cuspidine (Ca4Si2O7F2): calculated and measured properties

Density: calculated: DFT (r2SCAN) 3 g/cm³ | experiment: 2.978 g/cm³ (cuspidine, calculated from X-ray cell)
Volume: calculated: DFT (r2SCAN) 13.54 Å³/atom | experiment: 13.38 Å³/atom (diffraction); 13.57 Å³/atom (diffraction)